Simulation summary

TaNbO5 in Pm, (001)-plane biaxial strain: +0.8% | GGA-PBEsol | V/N: 14 Å³ per atom
elpasolite Cs2AgSbCl6, (110)-plane biaxial strain: +2% | PET-OMAD-S+D3(BJ) (machine-learned potential) | V/N: 29 Å³ per atom; vs experimental value: unstrained Cs2AgSbCl6 (Fm-3m): volume = 30.32 Å³/atom (213 K, diffraction)
cubic Laves phase NaPt2, at 2.5 GPa | GGA-PBEsol | V/N: 17 Å³ per atom; vs experimental value: NaPt2 (Fd-3m) at ambient pressure: volume = 17.45 Å³/atom (diffraction)
Ba2ZrPbO6 in Fm-3m, (001)-plane biaxial strain: -1% | GGA-PBE | V/N: 15 Å³ per atom
HfZr3S8 in P-43m | GGA-PBEsol | V/N: 20 Å³ per atom
NbNiSi4 in F222, at 2 GPa | PET-MAD-S 1.6 (machine-learned potential) | V/N: 13 Å³ per atom
Sc3C2F in P-3m1, ordering with P3m1 symmetry, 33% of pairs unlike | SevenNet-l3i5 (machine-learned potential) | V/N: 13 Å³ per atom
YIn2BN4 in I4/mmm | PET-OMAD-S (machine-learned potential) | V/N: 12 Å³ per atom